cubic rhenium(VI) oxide [Pm-3m], under 15 GPa pressure by PBEsol => V/N 13 Å³ per atom; vs experimental value: ReO3 (Pm-3m) at ambient pressure: volume = 13.02 Å³/atom (diffraction)
SiZrO4 [I-4m2] by PBE => V/N 12 Å³ per atom; vs experimental value: SiZrO4 (I41/amd): volume = 10.95 Å³/atom (diffraction)
ordered InSe0.5S0.5 [P-6m2], -2% (0001) biaxial strain by r2SCAN+D3(BJ) => out-of-plane strain normal to (0001) 1.389 %
AuIn3 [Immm], same cell size and shape as CuIn3 by r2SCAN+rVV10 (remark: doubtful) => average band velocity magnitude at EF 11.63 10⁵ m/s
AlV [P-6m2], -0.75% (0001) biaxial strain by PBE => V/N 14 Å³ per atom
PtAuAg2Zn4 [Pmmm] by PET-OMat-S (machine-learned potential) (remark: doubtful: it relaxed to a cell whose proportions differ from the given one's by over 8%) => compression modulus 106 GPa
AgLi5AlSn [R3m], uniaxial [0001] strain of -2.4% by PBEsol => ⟨ε⊥⟩ 0.243 %
Pb3S2Se [P-3m1], uniaxial [11-20] strain of -0.75% by HSE06@PBE => calculated band gap 0.5 eV
lanthanum orthotantalate [P-4m2] by AM05 => effective mass of electrons 0.82 m_0
LiNbS3 [R3c], -1.5% biaxial strain in the (0001) plane by PBE => calculated band gap 0.8 eV
FeCo3 [Pm-3m] by optB88-vdW (remark: doubtful) => average band velocity magnitude at EF 2.936 10⁵ m/s
Ti2WVSi4 [Pmmm] by PBEsol => heat of formation -0.4 eV atom⁻¹
Cu2CdPb [Fm-3m] by PBEsol => compression modulus 81 GPa
low quartz (silicon dioxide), -0.5% (0001) biaxial strain by Vashishta (force field) => V/N 12 Å³ per atom; vs experimental value: unstrained SiO2 (P3221): volume = 13.03 Å³/atom (diffraction)
Cs2K3LiO2Te [P-4m2] by MACE-MPA-0 (machine-learned potential) => heat of formation -1.2 eV atom⁻¹
PbMgSSe [Pmm2] by PBE => directional harmonic mean hole mass ⟨1/mh*⟩⁻¹ 0.341 m_0
L10 PdNi [P4/mmm] by EAM (force field) (remark: without LO-TO splitting) => maximum zone-center phonon frequency (no LO-TO splitting) 254 1/cm
Ta5Nb [P2/m] by PBEsol => compression modulus 203 GPa
In4TeSeS2, freestanding sheet, -1% in-plane uniaxial strain perpendicular to the shortest lattice vector by PBEsol => calculated minimum vertical band gap 1.470 eV
Y4As2Te3 [P-6m2] by PBEsol (remark: without LO-TO splitting) => maximum zone-center phonon frequency (no LO-TO splitting) 217 1/cm
rock-salt LaSb [Fm-3m] by MACE-MPA-0 (machine-learned potential) => V/N 35 Å³ per atom; vs experimental value: volume = 34.17 Å³/atom (diffraction)
TlSbTi2O6 [Amm2] by PBEsol => heat of formation -2.3 eV atom⁻¹
germanium(IV) nitride [I-43d] by rev-vdW-DF2 => calculated minimum vertical band gap 1.631 eV
Co2Ir2GeSi3 [Pm], same cell size and shape as Co2Ni2GeSi3 by PBEsol => nearest-neighbor distance averaged over all atoms 2.258 angstrom, average Ir-site bond length (10 nearest neighbors) 2.538 angstrom